Calculated properties

At the r2SCAN level, AlHfTaO6 (#102) shows a mass per unit volume of 8.08 g cm⁻³, a formation energy with respect to competing phases of 50 meV atom⁻¹ and an energy of cohesion of 7.24 eV/atom.
At the r2SCAN+rVV10 level, niobium pentoxide(001) (#59) (remark: about 1.7 eV less on a face of like energy) shows a semi-local DFT ionization potential (IP) of 8.65 eV and an EA (semi-local DFT) of 6.02 eV. Measurements on Nb2O5 (phase not stated) find an ionisation energy of 7.79 eV and an electron affinity of 4.33 eV.
At the r2SCAN level, BaMgGeO4(0001) (#173) shows a surface energy of 0.91 J m⁻².
According to r2SCAN, t-lanthanum vanadate has a mass per unit volume of 4.62 g cm⁻³, a formation energy with respect to competing phases of -172 meV atom⁻¹ and an energy of cohesion of 6.61 eV/atom.
According to r2SCAN, CsCu5AuP2 (#123) has a net magnetic moment μ of 0.00 Bohr magnetons per atom.
According to G₀W₀@r2SCAN, ordered Cd0.75Zn0.25P2 (#4) (start: r²SCAN) has a smallest vertical quasi-particle gap at the G₀W₀ level with an r²SCAN reference of 2.32 eV and a difference between the direct and fundamental band gaps (G0W0 from r2SCAN) of 0.19 eV.
According to r2SCAN, PtGe2O6 (#60) has a volume per atom of 9.7 Å³/atom.
According to r2SCAN, against HSE06's band edges, calcium replacing yttrium in Na2Y14IrO14I14Br5 (#2) has an energy of the defect's acceptor level (E_VBM = 0) of 0.50 eV, an energy separation between the deepest defect level and the nearest band edge of 0.50 eV, an acceptor-related photoluminescence band maximum ħω_max of 1.56 eV and a classical carrier capture barrier ΔEb of 2.05 eV.
According to r2SCAN, Mg5RhPd5Bi(001) (#129) (remark: on (001), S next to Bi and Pd, H to Rh) has a dissociative chemisorption energy of H2S with fragments on neighbouring sites at the r²SCAN level of -0.18 eV.
At the r2SCAN level, NiIrAs2Se2(010) (#7) shows a surface energy of 0.76 J m⁻².
According to r2SCAN, Na2Li8O5 (I4/mmm) has a mass per unit volume of 2.30 g cm⁻³, a formation energy with respect to competing phases of 8 meV atom⁻¹ and an energy of cohesion of 3.78 eV/atom.
At the G0W0 with spin-orbit coupling level, ordered AlSb0.5P0.5 (#122) shows a calculated bandgap of 1.99 eV.
According to r2SCAN, MnFe (Pmma) has a volume per atom of 13.4 Å³/atom.
According to RPA, on RPBE's structures, PdBi3(100) (#15) (sites: 1) (remark: relaxed again into space group Ibca) has an oxygen adsorption energy in the random phase approximation of 1.49 eV, an OH adsorption energy E_ads calculated within the random-phase approximation (RPA) of 0.72 eV and a RPA relative adsorption energy Ead(O) − Ead(OH) of 0.77 eV.
According to r2SCAN, Fe6RuPd (#99) (remark: the magnetic order is undecided) has a net magnetic moment μ of 0.00 Bohr magnetons per atom.
At the r2SCAN level, LaIrS3 (#62) shows a volume per atom of 19.7 Å³/atom.
At the r2SCAN level, the (210) surface of AuAl (Pnma) shows a work function of 4.59 eV.
According to r2SCAN, Mn3FeSiB4 (#71) has a volume per atom of 9.0 Å³/atom.
According to PBEsol, 3C-BaOsO3 has a calculated bandgap of 0.00 eV. When it is measured, the band gap is 0 eV (a metal, no gap).
At the PBEsol level, KPtGa6 (P4/mmm) shows a G-modulus of 26 GPa and a Young's modulus of elasticity of 69 GPa.
At the r2SCAN level, Y2CO(100) (#141) shows a surface energy of 1.09 J m⁻².
At the HSE06 level, SrLaZnTaO6 (Pc) shows a net magnetic moment μ of 0.00 Bohr magnetons per atom.
According to HSE06, BiSb3S6 (#11) has a calculated bandgap of 1.51 eV.
According to r2SCAN+rVV10, kyawthuite (bismuth antimonate) has a mass per unit volume of 8.48 g cm⁻³, a formation energy with respect to competing phases of -81 meV atom⁻¹ and an energy of cohesion of 4.38 eV/atom.
According to r2SCAN, Ir2ZnAl(110) (#225) (slab: large) has a fluorine adsorption energy calculated with the r²SCAN functional of -0.73 eV.
According to r2SCAN+rVV10, GeOsSe (#29) has a calculated bandgap of 0.00 eV.
At the r2SCAN level, Nd8BiO4(AsO4)7 (P1) (remark: 4f moments left out) shows a net magnetic moment μ of 0.00 Bohr magnetons per atom.
According to r2SCAN+rVV10, Li4CdTe3(100) (#20) has a surface energy of 0.37 J m⁻².
According to r2SCAN, Zn3SbTe2(201) (#36) has a surface energy of 0.27 J m⁻².
At the r2SCAN level, Fe2MoSi (Fm-3m) shows a maximum local magnetic moment of 1.99 μB, a saturation magnetic polarisation Js of 0.00 T, an absolute value of the spin polarization at EF of 0.00 % and an energy change from FM to the most stable non-FM ordering of -92.3 meV per magnetic atom.
According to HSE06, AlSiC2 (#164) has a calculated minimum direct band gap of 2.47 eV.
At the r2SCAN level, Mg4V2O9 (#165) shows a r2SCAN electronic dielectric constant of 4.56.